orthorhombic Ca2Pt2Li (space group Immm) was studied in PET-OMat-S (machine-learned potential), where its frequency of the lowest Γ-point optical mode (negative values denote imaginary frequencies) equals 88.68 1/cm.

orthorhombic GeCl2F2 (space group Fdd2) was studied in PBEsol+D3(BJ), where its calculated band gap equals 4.4 eV.

Within SevenNet-l3i5+D3(BJ) (machine-learned potential), C20H46N2O2Zn2 (space group P-1) is found to have a mean atomic volume of 8 A^3/atom. In experiments on it, the volume is 8.55 Å³/atom (100 K, diffraction).

cubic zirconium nitride was studied in MS2, where its density of states within about 0.2 eV of the Fermi energy equals 0.325 states/eV per atom and its average Fermi velocity equals 10.40 10⁵ m/s.

V5RhAl2 (space group P-4m2) was studied in MACE-MPA-0 (machine-learned potential), where its second-order elastic constant C44 equals 47.84 GPa, its Poisson's ratio νH in the Hill approximation equals 0.312, its aggregate compressional wave velocity VP equals 6.023 km s⁻¹, its S-wave velocity of the polycrystalline material equals 3.146 km s⁻¹ and its Debye temperature from elastic wave velocities equals 437.1 K.

ZnHgS2 (space group P21/m) was studied in r2SCAN+rVV10, where its mean atomic volume equals 23 A^3/atom.

Within GW (G₀W₀@HSE06), orthorhombic In2Ga3As5 (space group Imm2) (biaxially strained by +1% in the (001) plane) is found to have a calculated band gap of 0.9 eV. In experiments on Ga0.6In0.4As (alloy, F-43m), the band gap is 0.9 eV (polycrystal, direct, n-type, extrapolated to 0 K, optical absorption).

Within PBEsol+DMFT, Ca4Mn3Zn (space group Pmm2) (at 3 GPa) is found to have a largest long-lived d-shell local moment in the paramagnetic state of 3.706 μ_B and a largest instantaneous d-shell magnetic moment of 3.773 μ_B.

monoclinic pentacopper silicide (space group C2/m) (with the lattice vectors of Cu5Ge) was studied in vdW-DF2, where its density of states within about 0.2 eV of the Fermi energy equals 0.330 states/eV per atom.

Within DFT-LDA, trigonal Ge2Bi2S5 (space group P-3m1) (P-3m1 ordered phase, 14% dissimilar pairs) is found to have a calculated band gap of 0.0 eV.

trigonal Pb5MgSeTe5 (space group P3m1) was studied in LAK (remark: doubtful: it includes the strain energy of another functional's geometry), where its formation enthalpy equals -0.5 eV per atom.

A 2D form of InGaSSe (in-plane εxx = εyy = +1.5%) was studied in DFT (PBEsol), where its E_vac − E_VBM equals 5.5 eV.